crystal; symmetry; system; functional; result; expt.
Cr4NbZr; F-43m, no. 216; -; r2SCAN meta-GGA; lowest optical-branch frequency at the BZ center (negative for an imaginary mode) 193.3 cm⁻¹; -
NiIr5; P4/mmm, no. 123; -; vdW-DF2; N(E) within ~0.4 eV of E_F 1.100 states/eV per atom; -
W3Ti2; R-3m, no. 166; +1% biaxial strain in the (0001) plane; DFT-LDA; volume 15.4 A^3/atom; -
SnSi3; P-3m1; at 3 GPa; SCAN0; calculated bandgap 1.19 eV; -
LaGe2; R-3m, no. 166; -; HSE06 hybrid DFT; "N(E) within ~0.2 eV of E_F 0.488 states/eV per atom; mean magnitude of the group velocity on the Fermi surface 5.527 10⁵ m/s"; -
Nb2TaTi; F-43m, no. 216; -; PET-OMAD-S (machine-learned potential); volume 17.2 A^3/atom; -
ordered Mg0.25Hg0.5Zn0.25Te; P3m1, no. 156; -; r2SCAN+SOC; calculated bandgap 0.24 eV; -
α-PbO; P4/nmm, no. 129; +3% uniaxial strain along [001], other dimensions held; r2SCAN+rVV10; calculated bandgap 1.60 eV; unstrained PbO (tetragonal alpha-PbO (litharge), P4/nmm): band gap 1.8 eV (single crystal, reflectivity)